{"formula": "Ca6O5F", "sg": "C2/m", "case": "S substituting for O (site 3 of 3), 1 in 15", "xc": "r²SCAN", "lattice constant a [Å]": 5.955, "length of lattice vector b [Å]": 10.30, "c-axis lattice parameter [Å]": 5.970, "mean dopant–neighbour distance over the 6 closest atoms [Å]": 2.579, "ΔV/V (per-atom volumes) [%]": 3.899}
{"formula": "Cr6MnFe", "sg": "P4/mmm", "case": "nickel incorporated on the iron sublattice, 1 in 4", "xc": "r²SCAN", "remark": "doubtful: the cells may be in different spin or electronic states, so their differences needn't come from the stated change", "lattice constant a [Å]": 4.178, "c-axis lattice parameter [Å]": 5.907, "ΔV/V (per-atom volumes) [%]": 0.585}
{"formula": "FeCoAl2", "sg": "P4/mmm", "case": "rhodium incorporated on the cobalt sublattice, 1 in 8", "xc": "r²SCAN", "remark": "doubtful", "lattice constant a [Å]": 4.084, "c-axis lattice parameter [Å]": 2.854, "mean dopant–neighbour distance over the 8 closest atoms [Å]": 2.531, "ΔV/V (per-atom volumes) [%]": 1.109}
{"formula": "Ta7WC4", "sg": "Pm", "xc": "r²SCAN", "lattice constant a [Å]": 5.374, "length of lattice vector b [Å]": 3.104, "c-axis lattice parameter [Å]": 9.792}
{"formula": "NbVO5", "sg": "Pnma", "case": "germanium incorporated on the vanadium sublattice, 1 in 4", "xc": "r²SCAN", "lattice constant a [Å]": 11.90, "length of lattice vector b [Å]": 5.555, "c-axis lattice parameter [Å]": 6.976, "mean dopant–neighbour distance over the 4 closest atoms [Å]": 1.731, "ΔV/V (per-atom volumes) [%]": -0.103}
{"formula": "cubic antiperovskite Ni3ZnN", "experiment": "a = 3.765 Å (298 K, powder X-ray diffraction)", "xc": "r²SCAN", "lattice constant a [Å]": 3.730}
{"formula": "La2AuIn8", "sg": "P4/mmm", "case": "Sr substituting for La, 1 in 8", "xc": "PBEsol", "lattice constant a [Å]": 4.771, "c-axis lattice parameter [Å]": 12.24, "mean dopant–neighbour distance over the 13 closest atoms [Å]": 3.368, "ΔV/V (per-atom volumes) [%]": 0.236}
{"formula": "SrCa2LaIr", "sg": "P4/mmm", "xc": "r²SCAN", "lattice constant a [Å]": 5.795, "c-axis lattice parameter [Å]": 5.521}
{"formula": "Mg2NbIr", "sg": "F-43m", "xc": "r²SCAN", "lattice constant a [Å]": 6.398}
{"formula": "Ge2S3Se", "sg": "Cm", "case": "arsenic incorporated on the selenium sublattice, 1 in 6", "xc": "r2SCAN+D3(BJ)", "lattice constant a [Å]": 10.70, "length of lattice vector b [Å]": 5.927, "c-axis lattice parameter [Å]": 6.012, "mean dopant–neighbour distance over the 2 closest atoms [Å]": 2.423, "ΔV/V (per-atom volumes) [%]": -0.288}
{"formula": "Ag3Cu2InSn2", "sg": "Pm", "case": "Au substituting for Ag (next to 2 Ag, 4 Cu, 2 In and 3 Sn), 1 in 12", "xc": "r²SCAN", "lattice constant a [Å]": 5.986, "length of lattice vector b [Å]": 4.310, "c-axis lattice parameter [Å]": 5.885, "ΔV/V (per-atom volumes) [%]": 1.016}
{"formula": "SrGa4O7", "sg": "Pmn21", "xc": "r²SCAN", "lattice constant a [Å]": 13.11, "length of lattice vector b [Å]": 5.219, "c-axis lattice parameter [Å]": 4.960}